Computed values

| Compound | Space group | Theory | Volume [Å³ per atom] | experimental value |
|---|---|---|---|---|
| ZnP2 | I4_1/amd | HSE | 19 | ZnP2 (P41212): volume 19.99 Å³/atom (diffraction) |
| TaPd8Cu6 | P-31m | r²SCAN | 14 | - |
| BaLaAlHfO6 | F-43m | r²SCAN | 13 | - |
| Ti5Ga2 | P21/m | GGA-PBEsol | 16 | - |